DFT results

Task: estimate the GFN1-xTB (tight binding) result for Nb (space group Im3̄m, cubic) (+1.5% isotropic strain within the (001) plane).
Answer: atomic volume 19.3 A^3/atom
As measured, unstrained Nb (Im-3m) has a volume of 17.98 Å³/atom (diffraction).

Task: estimate the r2SCAN result for TaGeSi (space group P4/nmm, tetragonal).
Answer: atomic volume 15.3 A^3/atom